DFT results

r²SCAN predicts that monoclinic Tl2PdHgCl6 (C2/m) (shear strain of +3% between the [001] and [010] directions) (remark: without LO-TO splitting) has a highest Γ-point phonon frequency of 353 1/cm. r²SCAN gives Ba2Rh2Si3Ge3 (C2) (-2.25% uniaxial strain along [001]) (remark: without LO-TO splitting) a highest Γ-point phonon frequency of 342 1/cm. GGA-PBEsol predicts that tetragonal ZrRh2Au (P4/mmm) (remark: without LO-TO splitting) has a highest Γ-point phonon frequency of 203 1/cm. PET-OMat-S (machine-learned potential) predicts that tetragonal ferric arsenate (FeAsO4) (I41md) (remark: without LO-TO splitting) has a highest Γ-point phonon frequency of 761 1/cm. r²SCAN predicts that rhombohedral Zr2Ir3Al2 (R-3m) (remark: without LO-TO splitting) has a highest Γ-point phonon frequency of 349 1/cm. r²SCAN predicts that trigonal silicon carbide (SiC) (P3m1) (biaxial ε_∥ = +1.5%, (11-20) plane) (remark: without LO-TO splitting) has a highest Γ-point phonon frequency of 911 1/cm. In the lab, unstrained SiC (3-layer polytype, F-43m) shows a highest zone-centre phonon of 795 cm⁻¹ (Raman). r²SCAN predicts that tetragonal HfSi3C4 (P-4m2) (remark: without LO-TO splitting) has a highest Γ-point phonon frequency of 865 1/cm. GGA-PBEsol predicts that hexagonal Ti3Mo3Ge2Si (P-62m) (+2% axial strain in the [0001] direction) (remark: without LO-TO splitting) has a highest Γ-point phonon frequency of 454 1/cm. HSE12s gives tetragonal TaIr2Ni (P4/mmm) (remark: without LO-TO splitting) a highest Γ-point phonon frequency of 237 1/cm. GGA-PBEsol gives MgZrGa2 (P4/mmm) (remark: without LO-TO splitting) a highest Γ-point phonon frequency of 304 1/cm. r²SCAN predicts that cristobalite-type aluminum phosphate (I-4) (remark: without LO-TO splitting) has a highest Γ-point phonon frequency of 1124 1/cm. GGA-PBEsol predicts that IrPtSn4 (P4/mmm) (+1.6% biaxial strain in the (001) plane) (remark: without LO-TO splitting) has a highest Γ-point phonon frequency of 190 1/cm. r²SCAN gives cubic TeN2 (Fd-3m) (remark: doubtful; without LO-TO splitting) a highest Γ-point phonon frequency of 1164 1/cm. GGA-PBEsol predicts that tetragonal TaNbCo4Al6 (I4/mmm) (under biaxial strain of +1% in the (100) plane, other dimensions fixed) (remark: without LO-TO splitting) has a highest Γ-point phonon frequency of 381 1/cm. r²SCAN gives monoclinic CsAgAu2Se2 (C2/m) (remark: without LO-TO splitting) a highest Γ-point phonon frequency of 247 1/cm. HSE03 gives orthorhombic Ir3Cu (Pmmm) (remark: without LO-TO splitting) a highest Γ-point phonon frequency of 231 1/cm. GGA-PBEsol gives GeSi4C5 (I-4m2) (remark: without LO-TO splitting) a highest Γ-point phonon frequency of 909 1/cm. GGA-PBEsol predicts that NaPd2H (Fd-3m) (remark: without LO-TO splitting) has a highest Γ-point phonon frequency of 1354 1/cm. GGA-PBEsol predicts that magnesite (MgCO3) (R-3c) (at 15 GPa) (remark: without LO-TO splitting) has a highest Γ-point phonon frequency of 1513 1/cm. When MgCO3 (R-3c) at ambient pressure is measured, the highest zone-centre phonon is 1446 cm⁻¹ (single crystal, Raman). GGA-PBEsol predicts that tetragonal HfRu2In (P4/mmm) (remark: without LO-TO splitting) has a highest Γ-point phonon frequency of 236 1/cm. r²SCAN predicts that orthorhombic Sr2Au2ZnSi5 (Amm2) (remark: without LO-TO splitting) has a highest Γ-point phonon frequency of 351 1/cm. SevenNet-0 (machine-learned potential) predicts that Ti3Pt (Pm-3n) (at 4.5 GPa) (remark: without LO-TO splitting) has a highest Γ-point phonon frequency of 223 1/cm. GGA-PBEsol gives CsAuS2 (P4/mbm) (remark: without LO-TO splitting) a highest Γ-point phonon frequency of 331 1/cm. r²SCAN+D3(BJ) gives rhombohedral In4Te2SeS (R3m) (remark: without LO-TO splitting) a highest Γ-point phonon frequency of 236 1/cm.